C5H5CuIN3O2 (P21/c): calculated and measured properties

Volume: calculated: r2SCAN+rVV10 11.4 Å³/atom | expt.: 12.76 Å³/atom (296 K, diffraction); 12.17 Å³/atom (298 K, diffraction)